| formula | functional | cell volume per atom [Å^3/atom] | expt. |
|---|---|---|---|
| hcp silver | LDA | 16.0 | volume 17.81 Å³/atom (diffraction) |